First-principles data

| formula | symmetry | system | experiment | method | remark | result |
|---|---|---|---|---|---|---|
| cubic spinel CuRh₂O₄ | - | -1.5% strain applied along the [110] axis | - | GGA-PBEsol | doubtful | density of states N(E) averaged over approximately E_F ± 0.4 eV 0.640 states/eV per atom; near-E_F spin polarization -27.33 %; stress along the uniaxial loading direction (positive for tension) -1.090 GPa |
| TiTaWAl9 | Fmm2 | - | - | GGA-PBE | - | density of states N(E) averaged over approximately E_F ± 0.4 eV 0.255 states/eV per atom |
| trigonal VSnSe₄ | No. 164 | FM spin arrangement | - | DFT-LDA | - | density of states N(E) averaged over approximately E_F ± 0.4 eV 0.523 states/eV per atom; near-E_F spin polarization 51.57 %; maximum local spin moment 1.115 μB |
| Ag | I4/mmm | - | - | GGA-PBEsol | - | density of states N(E) averaged over approximately E_F ± 0.4 eV 0.283 states/eV per atom |
| TaVCN | P31m | +1.5% uniaxial strain along [11-20], other dimensions held | - | RPBE | - | density of states N(E) averaged over approximately E_F ± 0.4 eV 0.632 states/eV per atom |
| monoclinic HfNbCN | No. 10 | - | - | GGA-PBEsol | - | density of states N(E) averaged over approximately E_F ± 0.4 eV 0.321 states/eV per atom; total energy with respect to the R3m-ordered phase 3.262 meV per atom |
| orthorhombic HfMoSi₄ | No. 67 | - | - | GGA-PBE | doubtful | density of states N(E) averaged over approximately E_F ± 0.4 eV 0.307 states/eV per atom |
| Si6C5Ge | Cm | -1.6% uniaxial strain along [001] | - | DFT-LDA | - | density of states N(E) averaged over approximately E_F ± 0.4 eV 0.079 states/eV per atom |
| trigonal Ti₃VS₅Se₃ | No. 156 | - | - | optB86b-vdW | - | density of states N(E) averaged over approximately E_F ± 0.4 eV 0.443 states/eV per atom; near-E_F spin polarization -4.02 %; maximum local spin moment 0.778 μB |
| hexagonal MgMn₆Sn₆ | No. 191 | FM spin arrangement | MgMn6Sn6 (P6/mmm): ordered moment 2.29 μB (single crystal, for Mn, 5 K, single-crystal neutron diffraction) | GGA-PBEsol | - | density of states N(E) averaged over approximately E_F ± 0.4 eV 0.631 states/eV per atom; near-E_F spin polarization -29.13 %; maximum local spin moment 2.400 μB |
| orthorhombic WRuIr₂O₈ | No. 65 | (100) in-plane biaxial strain of -3%, no out-of-plane cell relaxation | - | r²SCAN | - | density of states N(E) averaged over approximately E_F ± 0.4 eV 0.319 states/eV per atom; energy difference ΔE with respect to the unstrained lattice 50.12 meV per atom; avg. in-plane stress (+ = tension) -25.98 GPa |
| tetragonal W₂SeO₉ | No. 123 | using the W₂MoO₉ cell parameters | - | GGA-PBE | doubtful: the average over energy may be far from the value at the Fermi level itself, and can even change the other way | density of states N(E) averaged over approximately E_F ± 0.4 eV 0.355 states/eV per atom |